Calculated properties

* SnGeSiN<sub>4</sub> in Pm, #6, +2% biaxial strain in the (001) plane: PBE+D3(BJ) computed E<sub>gap</sub> 1.4 eV
* cubic BaFeO3 in Pm-3m, spins ferromagnetic: r2SCAN computed E<sub>gap</sub> 0.0 eV
* Sn<sub>4</sub>S<sub>5</sub>Te<sub>3</sub> in Cm, #8, -1.5% biaxial strain in the (100) plane: PBE+D3(BJ) computed E<sub>gap</sub> 0.0 eV
* CaMnAsBi in I4/mmm, #139, +3% biaxial strain in the (001) plane: HSE03 (remark: doubtful: the step to a band edge, which was taken from another method's bands, may not hold here) computed E<sub>gap</sub> 0.5 eV
* ZnGeN<sub>2</sub> in P-6m2, #187, on the lattice of ZnSiN2: PBEsol computed E<sub>gap</sub> 0.0 eV [measured: unstrained ZnGeN2 (Pna21): band gap = 3.2 eV (powder, diffuse reflectance at room temperature)]
* SrFCl in P4/nmm, on the lattice of BaFCl: PBEsol computed E<sub>gap</sub> 4.8 eV
* TaWMoS6, sheet, +2.4% biaxial strain in its plane: rev-vdW-DF2 computed E<sub>gap</sub> 0.0 eV
* GaSc<sub>3</sub>O<sub>6</sub> in R3, #146, -0.5% biaxial strain in the (0001) plane: PBEsol computed E<sub>gap</sub> 4.3 eV